Calculated properties

Task: estimate the HSE result for the (100) surface of Cd₂SSe in #59 (slab thickness = 9.7 Å) (remark: doubtful: it includes the strain energy of another functional's geometry).
Answer: surface formation energy 0.6 J m-2

Task: estimate the GGA-PBEsol result for double perovskite Sr₂FeMoO₆ in #87.
Answer: atomic volume 12 Å^3/atom
When Sr2FeMoO6 (I4/mmm) is measured, the volume is 12.28 Å³/atom (diffraction).